DFT results

formula	space group	system	functional	remark	result	measured
tricalcium aluminate (Ca3Al2O6)	I4/mmm	-	DFT (r2SCAN)	-	volume 11 Å³/atom	Ca3Al2O6 (Pm-3m): volume = 13.43 Å³/atom (diffraction)
Si3Yb5	P63/mcm	(10-11)-oriented surface, 7.1 Å thick film	PET-OMat-S (machine-learned potential)	doubtful: the cells may differ in a second way, such as a distortion that only some of them made, so their differences needn't come from the stated change	surface energy 1.3 J/m2	-
ordered W0.5Mo0.5PSb	Cm	-	PET-MAD-S 1.6 (machine-learned potential)	-	bulk modulus 140 GPa	-
Ca3Sr2Zn2	C2/m	-	HSE03	-	density of states within about 0.2 eV of the Fermi level 0.943 states/eV per atom	-
ordered Mg0.4Zn0.6Se0.4Te0.6	R3m	(11-20)-oriented surface, 8.5 Å thick film	hybrid DFT (HSE06)	-	electron affinity 3.3 eV	-
AsCuMg	P3m1	neutral V(Cu) center (10-fold site), 54-atom cell, μi = μi(pure element)	TM	doubtful: it includes the strain energy of another functional's geometry	formation energy -0.3 eV	-
MgPd2Ti	Cmmm	-	optB86b-vdW	-	calculated band gap 0.0 eV	-
Au6GaZn8	R-3	-	PET-OMAD-S (machine-learned potential)	-	volume 17 Å³/atom	-
Hf3Pd2NiGaAl2	Amm2	(010) surface, 18.2 Å film	hybrid DFT (HSE06)	doubtful: it includes the strain energy of another functional's geometry	surface energy 2.1 J/m2	-
silver indium selenide (AgInSe2)	R-3m	Sc(Ag) center, substituted fraction x = 1/7	HISS	-	density of states within about 0.4 eV of the Fermi level 0.142 states/eV per atom	-
Ir2PdSi2	P4/mbm	(100) surface, 17.5 Å film	hybrid DFT (HSE06)	-	density of states within about 0.2 eV of the Fermi level 0.312 states/eV per atom	-
Y3PtGa3Sn2	P-62m	(10-10) surface, 12.5 Å film	optB88-vdW	doubtful	density of states within about 0.2 eV of the Fermi level 0.389 states/eV per atom	-